Computed values

ReOs3B4 (P-6m2) by r2SCAN meta-GGA => heat of formation -0.27 eV per atom
Nb2CuZn3Ga2 (Fmmm) by r2SCAN meta-GGA => heat of formation -0.28 eV per atom
PbIn2O4 (Pnma) by r2SCAN+rVV10 => heat of formation -1.69 eV per atom
Ta2W2Mo2C3N3 (Imm2) by r2SCAN meta-GGA => heat of formation -0.63 eV per atom
ZrSiO4 (Cmcm) by r2SCAN meta-GGA => heat of formation -3.25 eV per atom; vs observed: ZrSiO4 (zircon, I41/amd): formation enthalpy = -2031.5 kJ/mol, or -3.5092 eV/atom (298 K)
Cu3CoRh2O6 (P-3m1) by r2SCAN+U => heat of formation -0.91 eV per atom
Ca2ZrTiO6 (P21/c) by r2SCAN meta-GGA => heat of formation -3.52 eV per atom
Dy6MgSc2HfSe11S3 (P2/m) by r2SCAN+rVV10 => heat of formation -2.05 eV per atom
zeta-Fe2N-type W2C by r2SCAN meta-GGA => heat of formation -0.01 eV per atom; vs observed: W2C (phase not stated): formation enthalpy = -6.3 kcal/mol, or -0.0911 eV/atom (298 K, combustion calorimetry)
MoB2O6 (C2) by HSE06 hybrid DFT => heat of formation -2.16 eV per atom
HoNi2Si2 (I4/mmm) by r2SCAN meta-GGA => heat of formation -0.88 eV per atom
NaAgIn2O4 (P63/mmc) by r2SCAN meta-GGA => heat of formation -1.56 eV per atom
Nb2NiSe6 (C2/m) by r2SCAN+rVV10 => heat of formation -0.70 eV per atom
RbGaTe2 (C2/m) by r2SCAN+rVV10 => heat of formation -0.82 eV per atom
CdPt3O7 (R-3) by r2SCAN meta-GGA => heat of formation -0.71 eV per atom
ZnSb2 (P21/c) by r2SCANh => heat of formation -0.13 eV per atom
L10 FePd by r2SCAN meta-GGA => heat of formation -0.12 eV per atom
C2H6B2F2 (P-1) by r2SCAN+D4 => heat of formation -0.72 eV per atom
AlSb3 (P3m1) by r2SCAN+rVV10 => heat of formation -0.01 eV per atom
Rb2Pt2Ge (Immm) by r2SCAN meta-GGA => heat of formation -0.30 eV per atom
Y3NTe3 (P21/c) by r2SCAN+rVV10 => heat of formation -1.79 eV per atom
CaScAsF2 (P3m1) by HSEsol => heat of formation -2.89 eV per atom
α-SnSe (Pnma) by HSE06 hybrid DFT => heat of formation -0.44 eV per atom; vs observed: formation enthalpy = -91 kJ/mol (298 K, thermochemical tables)
Ta2Mo4C3N3 (Cm) by r2SCAN meta-GGA => heat of formation -0.52 eV per atom
Ba3Al2ThO8 (Pc) by r2SCAN meta-GGA => heat of formation -3.36 eV per atom
ThB2N (R-3m) by DFT (PBEsol) => heat of formation -0.93 eV per atom
MgSiAs2 (Pna21) by r2SCAN meta-GGA => heat of formation -0.42 eV per atom
CuNiO2 (I41/amd) by HSEsol => heat of formation -1.09 eV per atom
K2MgSn (P63/mmc) by HSE06+D3 => heat of formation -0.22 eV per atom
PdGaO2 (R-3m) by r2SCAN meta-GGA => heat of formation -1.43 eV per atom
Mg3(SO4)2(OH)2 (P43212) by r2SCAN meta-GGA => heat of formation -2.08 eV per atom
ScRhTe (F-43m) by HSE06 hybrid DFT => heat of formation -1.36 eV per atom